First-principles data

crystal	space group	case	functional	V/N [A^3/atom]	observed
Ga6AsSb5	Cm	-	PET-MAD-S 1.6 (machine-learned potential)	27.8	-
RbAu3Se2	P-3m1	-	GGA-PBEsol	28.0	volume 28.17 Å³/atom (diffraction)
AuGaSeTe	R3m, No. 160	-	SevenNet-0 (machine-learned potential)	28.7	-
wurtzite BeTe	-	-1.5% biaxial strain parallel to (0001)	GGA-PBE	22.1	-
CdS	P-6m2, No. 187	-	r²SCAN+D3(BJ)	20.6	CdS (F-43m): volume 24.81 Å³/atom (diffraction)
Ga2O3	R3m	-	GGA-PBEsol	10.3	Ga2O3 (C2/m): volume 10.44 Å³/atom (273 K, diffraction)
In2GaAlO6	R3, No. 146	-0.75% biaxial strain parallel to (11-20)	SevenNet-l3i5 (machine-learned potential)	10.9	-
rock-salt InN	Fm-3m, No. 225	-	rSCAN	12.5	InN (P63mc): volume 15.39 Å³/atom (diffraction)